Calculated properties

K2NaTlI4 [P2/m] was studied in PET-OMat-S (machine-learned potential) (remark: without LO-TO splitting), where its highest zone-center phonon equals 121 cm⁻¹.
Ba4ZnCuO6 [C2/m] was studied in GGA-PBEsol (remark: without LO-TO splitting), where its highest zone-center phonon equals 520 cm⁻¹.
BeZnTe2 [I-42d] was studied in PET-MAD-S 1.6+D3(BJ) (machine-learned potential) (remark: without LO-TO splitting), where its highest zone-center phonon equals 463 cm⁻¹.
Within r2SCAN+rVV10, PbO [I4/m] (+2.4% shear strain between [100] and [001]) (remark: without LO-TO splitting) is found to have a highest zone-center phonon of 531 cm⁻¹.
GeSn4C [Cm] (at 3 GPa) was studied in GGA-PBEsol (remark: without LO-TO splitting), where its highest zone-center phonon equals 619 cm⁻¹.
HfNb2S6 [P-31m] was studied in r2SCAN+D3(BJ) (remark: without LO-TO splitting), where its highest zone-center phonon equals 373 cm⁻¹.
MoRh [P4/mmm] was studied in GGA-PBEsol (remark: without LO-TO splitting), where its highest zone-center phonon equals 192 cm⁻¹.
K2SeS [P63mc] (+4.5% biaxial strain in the (0001) plane) was studied in r2SCAN+D3(BJ)-ATM (remark: without LO-TO splitting), where its highest zone-center phonon equals 362 cm⁻¹.
Within r2SCAN+D3(BJ), SiSe2 [Ibam] (at 2 GPa) (remark: without LO-TO splitting) is found to have a highest zone-center phonon of 512 cm⁻¹. In experiments on SiSe2 (bulk chain structure of edge-sharing tetrahedra, Ibam) at ambient pressure, the highest zone-centre phonon is 515 cm⁻¹ (Raman).
NaBiHf2O6 [R3] was studied in r²SCAN (remark: without LO-TO splitting), where its highest zone-center phonon equals 798 cm⁻¹.
Within r²SCAN, TaNbAsP [Pc] (remark: without LO-TO splitting) is found to have a highest zone-center phonon of 376 cm⁻¹.
Within GGA-PBEsol, HfAu2 [I4/mmm] (remark: without LO-TO splitting) is found to have a highest zone-center phonon of 149 cm⁻¹.
Within r²SCAN, MgHgSn2As3P [P1] (+2.25% biaxial strain in the (001) plane) (remark: without LO-TO splitting) is found to have a highest zone-center phonon of 330 cm⁻¹.
Within rVV10, CO2 [P42/mnm] (at 2 GPa) (remark: without LO-TO splitting) is found to have a highest zone-center phonon of 2279 cm⁻¹. Experimentally, CO2 (alpha-CO2 (cubic), Pa-3) has a highest zone-centre phonon of 2344 cm⁻¹ (film, 65 K, infrared transmission spectroscopy).
Within GGA-PBEsol, ordered PbSe0.25Te0.75 [Pmmm] (remark: without LO-TO splitting) is found to have a highest zone-center phonon of 114 cm⁻¹.
Within B1WC, cubic CaSiO3 perovskite (remark: without LO-TO splitting) is found to have a highest zone-center phonon of 759 cm⁻¹.
Cd2YSnN [P4/mmm] was studied in GGA-PBEsol (remark: without LO-TO splitting), where its highest zone-center phonon equals 351 cm⁻¹.
Au3Ag4 [Immm] (+3.6% uniaxial strain along [010]) was studied in MACE-MPA-0 (machine-learned potential) (remark: without LO-TO splitting), where its highest zone-center phonon equals 134 cm⁻¹.
Within GGA-PBEsol, KTlInNbTe4 [I222] (remark: without LO-TO splitting) is found to have a highest zone-center phonon of 265 cm⁻¹.
Cu3PO4 [P-43m] was studied in PET-OMat-S (machine-learned potential) (remark: without LO-TO splitting), where its highest zone-center phonon equals 914 cm⁻¹.
Within r²SCAN, LiAgGa2Te4 [I-4] (+2.4% uniaxial strain along [110]) (remark: without LO-TO splitting) is found to have a highest zone-center phonon of 307 cm⁻¹.
Within r²SCAN, Ga3InN3As [P3m1] (remark: without LO-TO splitting) is found to have a highest zone-center phonon of 709 cm⁻¹.
Within MACE-MPA-0 (machine-learned potential), wolframite-type NiMoO4 (+2% biaxial strain in the (010) plane) (remark: not the ground state; without LO-TO splitting) is found to have a highest zone-center phonon of 778 cm⁻¹. In the lab, unstrained NiMoO4 (P2/c) shows a highest zone-centre phonon of 852 cm⁻¹ (polycrystal, 295 K, Raman spectroscopy).
Within r²SCAN, CaMgS2 [Cmcm] (remark: without LO-TO splitting) is found to have a highest zone-center phonon of 386 cm⁻¹.